Formula; Symmetry; System; experimental value; Functional; Remark; Result
CdSn3O4; P4mm, tetragonal; -; -; rev-vdW-DF2; -; average volume per atom 18.0 Å3/atom
PbSnO3; Pm-3m, cubic; constrained to the PbTiO3 lattice; unstrained PbSnO3 (Fd-3m): band gap 2.8 eV (powder, UV-vis diffuse reflectance); GGA-PBEsol; -; calculated smallest valence-to-conduction band gap at the same k-point 2.944 eV
TaS2; -; sheet, +2% biaxial strain in its plane; -; WC; -; E_vac − EF 5.09 eV
Ba3Al2Si2; Immm; +3% biaxial strain in the (100) plane; -; r²SCAN; -; "D(E) averaged from about 0.2 eV below to about 0.2 eV above EF 0.397 states/eV per atom; total energy per atom referenced to zero strain 13.56 meV per atom; direction-averaged in-plane stress σip (positive for tension) 2.234 GPa"
Pb5S2SeTe2; R3m, rhombohedral; -; -; MACE-MPA-0 (machine-learned potential); -; average volume per atom 33.5 Å3/atom
Ag4In4Se7S; R3m, rhombohedral; constrained to the Ag4Bi4Se7S lattice; -; HSE03; doubtful: the step to a band edge, which was taken from another method's bands, may not hold here; calculated energy gap 0.00 eV
GeSi2O6; C222, orthorhombic; (100) in-plane biaxial strain of +1.2%; -; GGA-PBEsol; -; "longest center-to-vertex distance in the Ge coordination polyhedron 1.736 Å; strain along the (100) plane normal -1.172 %"
HfTaC2; P4/mmm; -; -; LDA+SOC; -; "D(E) averaged from about 0.2 eV below to about 0.2 eV above EF 0.286 states/eV per atom; average Fermi velocity 7.497 10⁵ m/s"
NaLaSn2O6; C2/m, monoclinic; -; -; HSE06@PBE; -; calculated smallest valence-to-conduction band gap at the same k-point 3.965 eV
MgSn5O6; Cm, monoclinic; -; -; HSE06@PBE; -; calculated smallest valence-to-conduction band gap at the same k-point 2.345 eV
SnSi2O6; C222, orthorhombic; -; -; GGA-PBE; doubtful: it includes the strain energy of another functional's geometry; ΔEf -2.20 eV/atom
Ca2Bi2Te5; P-3m1, trigonal; -; -; rVV10; without LO-TO splitting; highest phonon wavenumber at q = 0 (without LO–TO splitting) 189 cm-1
Ba3TaTi2O9; Cmmm, orthorhombic; -0.5% strain applied along the [001] axis; -; GGA-PBEsol; -; "unit-cell parameter a 5.680 Å; cell length b 17.04 Å; c 3.991 Å; density ρ 7.161 g/cc; average nearest-neighbor distance ⟨dNN⟩ 2.151 Å; shortest Ti–X distance (X in the first shell) 1.982 Å"
GeSi5C6; P3m1, trigonal; P = 6 GPa; -; HSE06@PBE; -; calculated energy gap 2.66 eV
BaTaSbO6; F-43m, cubic; -; -; MACE-MPA-0+D3(BJ) (machine-learned potential); -; average volume per atom 14.2 Å3/atom
ordered Sn0.5Ge0.5O2; Pnc2, orthorhombic; (001) in-plane biaxial strain of +1.5%; -; rigid-ion Morse (force field); -; "total energy per atom referenced to zero strain 6.843 meV per atom; direction-averaged in-plane stress σip (positive for tension) 6.787 GPa"